Simulation summary

P substituting for O (site 1 of 6) in GaAl3O6 in Cm, no. 8 (substituted fraction x = 1/18) was studied in PBE, where its net spin moment of the cell equals 1 μB and its largest spin moment on one atom equals 0.276 μB.
Within PBE, Al3In3WO12 in R3, no. 146 is found to have a density of 6.175 g/cm³, a mean distance to the nearest neighbour of 1.932 Å, a lattice constant a of 9.376 Å, a lattice constant c of 8.490 Å, a mean distance from In to its 6 nearest neighbours of 2.221 Å and a mean distance from Al to its 6 nearest neighbours of 2.060 Å.
Na3In2CoO6(010) in C2/m, no. 12 (4.7 Å thick film) was studied in HSE06, where its calculated band gap equals 2.53 eV.
Within SCAN, NiCuAl in P3m1, no. 156 is found to have a density of states within about 0.2 eV of the Fermi level of 0.518 states/eV per atom and a mean Fermi velocity of 5.078 10⁵ m/s.
Within PBE0@PBE, a sheet of Bi3SbS2Te4 in Cm, no. 8 (number of layers: 2) (remark: doubtful) is found to have an electron affinity of 3.95 eV.
Experimentally, LiI (P63mc) has an optical gap of 6.12 eV (film, exciton spectrum). Within PBE+D3(BJ), hexagonal lithium iodide(10-10) (4.0 Å thick film) is found to have a calculated band gap of 4.65 eV.
C substituting for N in Hf2N2S in P-3m1 (16.7% C) was studied in vdW-DF-cx, where its calculated widest gap near the Fermi level equals 0.554 eV and its calculated gap between filled and empty levels equals 0.000 eV.
Measurements on GaAlO3 (alloy, R-3c) find a band gap of 6.45 eV (film, XPS energy-loss onset). GaAlO3 in P-1 was studied in PBE+D3(BJ), where its calculated widest gap near the Fermi level equals 3.265 eV and its calculated gap between filled and empty levels equals 3.265 eV.
Experimentally, PtGe (Pnma) has a volume of 16.08 Å³/atom (diffraction). orthorhombic platinum monogermanide was studied in PBE, where its volume equals 16.8 Å³/atom.
Within LDA, hexagonal-diamond germanium(10-10) (d_slab = 13.9 Å, hydrogen termination) is found to have an ionization energy of 3.76 eV.
In the lab, Cs2O (R-3m) shows an electron affinity of 0.6 eV. Within PBE+D3(BJ), the (11-20) surface of Cs2O in R-3m (6.4 Å film) is found to have an electron affinity of 1.63 eV.
Neutral antisite Se on the Sn sublattice in TiSnS3Se in P3m1, no. 156 (24-site supercell, all Δμ = 0 relative to the elemental phases) was studied in PBE (remark: doubtful: it includes the strain energy of another functional's geometry), where its formation energy equals 1.51 eV.
Within PBEsol+D3(BJ), a sheet of paraguanajuatite (dibismuth triselenide) (1 monolayer) is found to have an ionization energy of 5.95 eV.
Within PBEsol, a sheet of CdSbO3 is found to have an electron affinity of 5.90 eV.
Within SevenNet-0 (machine-learned potential), Ga3AlO6 in R3 is found to have an elastic constant C44 of 69.44 GPa, a Poisson's ratio (Hill average) of 0.318, a longitudinal speed of sound in a polycrystal of 7.513 km/s, a transverse speed of sound in a polycrystal of 3.881 km/s and an elastic Debye temperature of 605.9 K.
ZnGaAl(0001) in R-3m, no. 166 (6.9 Å thick film) was studied in PBEsol, where its mean distance to the nearest neighbour equals 2.541 Å, its distance between the film's outermost nuclei equals 4.781 Å and its shortest distance between two atoms equals 2.500 Å.
Within LDA, fluorite-type cobalt disilicide in Fm-3m, no. 225 is found to have a density of states within about 0.4 eV of the Fermi level of 0.351 states/eV per atom.
The (100) surface of La2Sb in I4/mmm (7.0 Å film) was studied in PET-MAD-S 1.6 (machine-learned potential), where its surface energy equals 0.86 J/m2.
A sheet of AuScSSe in P3m1, no. 156 (1 monolayer) was studied in PBE+D3(BJ), where its mean distance to the nearest neighbour equals 2.475 Å, its height between the outermost atoms equals 3.488 Å and its lattice constant a equals 4.164 Å.
Within PBEsol, TaNbB2(010) in Amm2, no. 38 (8.2 Å thick film) is found to have a work function of 4.18 eV.
dizinc stannate(010) in Pbam, no. 55 (14.6 Å thick film) was studied in MS2, where its calculated smallest direct gap equals 1.545 eV.
Within optB88-vdW, a neutral Ta vacancy in a sheet of TaMoS4 (periodic cell with 36 atoms) is found to have a density of states within about 0.4 eV of the Fermi level of 0.549 states/eV per atom.
Within r²SCAN, a neutral Se vacancy (site 2 of 7) in Mg5ZnCdSe7 in Imm2, no. 44 (periodic cell with 28 atoms) is found to have a mean outward shift of the defect site's first shell of neighbours of -0.260 Å and a largest shift of a host atom of 1.129 Å.
Within PBE, LaSi2TaO8 in I-4m2, no. 119 (remark: doubtful) is found to have a mean electron effective mass of 2.25 m_e.